DFT results

Crystal	Symmetry	Case	experimental value	Functional	Remark	Result
MgSc2CAs	P4/mmm	-	-	SevenNet-0 (machine-learned potential)	without LO-TO splitting	highest-frequency Γ mode without LO–TO splitting 526 cm^-1
Mg2BeSe3	Cc	-	-	MACE-MPA-0 (machine-learned potential)	-	compression modulus 54 GPa
Sr6Ca2N4Se	R3m	-	-	r2SCAN	-	E_f -0.9 eV/atom
ScGa2	P6/mmm	-	ScGa2 (Imma): volume 18.06 Å³/atom (diffraction)	OFR2	-	atomic volume 17 A^3/atom
Sr4Al6O12Te	I-43m	-	-	HSE06	-	calculated VBM–CBM gap 3.8 eV
Sn4SiGe5	Imm2	-	-	r2SCAN	without LO-TO splitting	highest-frequency Γ mode without LO–TO splitting 357 cm^-1
BaPdSb2	Cmcm	-	-	HSE06	-	E_f -0.9 eV/atom
Hf3TiPd2	P4mm	-1.6% biaxial strain in the (001) plane	-	TM	-	atomic volume 18 A^3/atom
GaAl3P2Sb2	P-4m2	+2% uniaxial strain along [001]	-	DSH	-	calculated lowest direct bandgap 1.587 eV
SnMoO4	I41md	-	-	BLYP	not the ground state; doubtful: it includes the strain energy of another functional's geometry	E_f -1.6 eV/atom
ZrIrBi	F-43m	-	-	PBEsol	-	elastic constant C44 60.55 GPa; Poisson's ratio (Voigt–Reuss–Hill average) 0.317; longitudinal sound velocity vl (polycrystalline) 4.292 km/s; transverse sound velocity vt of the polycrystalline aggregate 2.220 km/s; θD^el 264.5 K
BeCd3Se2Te2	C2	-	-	HISS	doubtful: it includes the strain energy of another functional's geometry	excess enthalpy over a mechanical mixture of I-42d Be2SeTe and I-42d Cd2SeTe 22.22 meV per atom